Formula	Space group	Method	Result	expt.
CrNbO4	#119	r2SCAN+U	shortest Nb–O bond length 1.97 Å; shortest Cr–O bond length 1.99 Å	-
Sc2GaGe	#11	r2SCAN	imaginary dielectric function ε_2 (interband only) at 0.5 eV 29; imaginary dielectric function ε_2 (interband only) at 0.75 eV 29; imaginary dielectric function ε_2 (interband only) at 1 eV 19; imaginary dielectric function ε_2 (interband only) at 1.25 eV 13; imaginary dielectric function ε_2 (interband only) at 1.5 eV 14; imaginary dielectric function ε_2 (interband only) at 2 eV 12	-
Ba3Y3MgSe8	#166	r2SCAN+rVV10	heat of formation -2.13 eV per atom	-
C16H20O2P2	#14	r2SCAN+rVV10 shifted to the HSE06 gap	photon energy at which the direct absorption coefficient reaches 1 μm⁻¹ 3.49 eV; calculated excess of the optical onset over the energy gap 0.08 eV; photon energy at which the direct absorption coefficient reaches 10 μm⁻¹ 3.49 eV; 589 nm absorption coefficient due to k-conserving transitions 0.00 per μm; limiting efficiency of a 0.5-micrometre-thick solar cell based on the direct absorption spectrum 1.2 %	-
CuMnTaO6	#102	r2SCAN+U	shortest Mn–O bond length 1.88 Å; shortest Ta–O bond length 1.95 Å; shortest Cu–O bond length 1.97 Å	-
Y2MgZr3N6	#12	r2SCAN	imaginary dielectric function ε_2 (interband only) at 3 eV 2.6; imaginary dielectric function ε_2 (interband only) at 5 eV 3.6	-
(NO2)OsF6	#65	r2SCAN+rVV10	electron effective mass along [010] 6.8 m₀; electron effective mass m_e* along the a direction 7.3 m₀	-
Ni5Ga3Sn2	#63	r2SCAN	shortest Ni–Ga bond length 2.38 Å; shortest Ni–Sn bond length 2.57 Å	-
C11H24BrNO2	P-1	r2SCAN+rVV10	C44 5.3 GPa; C55 4.2 GPa; C66 7.1 GPa; C14 0.5 GPa; C15 -1.0 GPa; C16 2.3 GPa	-
Ir3PtGa4	#123	r2SCAN	perceptual lightness L* 76; CIELAB a* (+ red, − green) 3; b* coordinate in CIELAB colour space 8; C*_ab 9	-
C11H12ClNO3	#2	r2SCAN+rVV10	E above hull 343 meV per atom; cohesive energy 4.73 eV per atom; crystal density 1.52 g/cm3	-
anglesite (PbSO4)	-	r2SCAN	calculated change in the smallest direct energy gap per unit volumetric strain -3.64 eV; bulk modulus B 53.4 GPa	bulk modulus 59 GPa (synchrotron X-ray diffraction in a diamond anvil cell)
KScGeBr6	#163	r2SCAN+rVV10	principal component of the electric field gradient at the potassium site -0.34 ×10²¹ V/m²; asymmetry parameter η of the K EFG tensor 0.00; K quadrupolar coupling magnitude 0.493 MHz; position of the highest-frequency peak in the potassium NQR spectrum 0.246 MHz; principal component of the electric field gradient at the scandium site -0.186 ×10²¹ V/m²; asymmetry parameter η of the Sc EFG tensor 0.00	-
Y2NiPd	P21/m	r2SCAN	Y-4d N(E_F) per eV per Y atom 0.87; Ni-3d N(E_F) per eV per Ni atom 0.30; Pd-4d N(E_F) per eV per Pd atom 0.11	-
MgBeSi2As4	I-4	r2SCAN + spin-orbit coupling	energy separation between the VBM and the split-off band 0.28 eV; magnitude of the valence-band spin splitting 0.00 meV; conduction-band spin splitting 0.00 meV	-
NaScCl4	#60	r2SCAN+rVV10	electron mass parallel to the c-axis 3.7 m₀; electron effective mass m_e* along the a direction 15 m₀	-